HLE17 predicts that B7P2As3Sb2 (R3m, no. 160) has a calculated band gap of 1.0 eV.

r2SCAN0 predicts that Al6P2AsSb3 (P3m1) has a calculated band gap of 1.8 eV.

HSE06 gives LiFe2IO6 (R3) (on the lattice of LiNi2IO6) a calculated band gap of 2.6 eV.

TASK predicts that InGa6P7 (R3m, no. 160) (at a pressure of 4 GPa) has a calculated band gap of 1.9 eV.

BLYP predicts that KLu2NbO6 (R3, no. 146) has a calculated band gap of 3.3 eV.

r2SCAN+rVV10 gives MgV2S6 (C2/m, no. 12) (-1.5% (001) biaxial strain) a calculated band gap of 0.9 eV.

PBEsol predicts that Mg3Rh2Cu (P4/mmm, no. 123) has a calculated band gap of 0.0 eV.

HSE06 gives TiNb2AlC2 (P3m1) a calculated band gap of 0.0 eV.

LDA gives γ-InSe (R3m) (at 3 GPa) (remark: doubtful: the k-points may have missed a band edge, or a crossing of bands) a calculated band gap of 0.4 eV. Measurements on InSe (layered bulk crystal, polytype not specified, R3m) at ambient pressure find a band gap of 1.35 eV (optical transmission).

rev-vdW-DF2 predicts that HfNbC (Fmmm, no. 69) has a calculated band gap of 0.0 eV.

HSE12s predicts that ZrIrAs (F-43m, no. 216) (keeping the TiIrAs lattice) has a calculated band gap of 2.3 eV.

TASK predicts that Sb2Se3 (P-1) has a calculated band gap of 1.7 eV. In the lab, Sb2Se3 (phase not stated) shows a band gap of 1.2 eV (direct, approximate).

HSE06 gives zirconium diantimonide (I4/mcm, no. 140) a calculated band gap of 0.0 eV.

PBE0 gives ordered Sn0.25Ge0.5Si0.25O2 (P2/m, no. 10) a calculated band gap of 4.6 eV.

HSE06 predicts that Ta2Co3Cu (R-3m, no. 166) (+6.75% shear deformation between [0001] and [1-100]) has a calculated band gap of 0.0 eV.

PBEsol gives CaAl2Se4 (I-4, no. 82) a calculated band gap of 2.9 eV.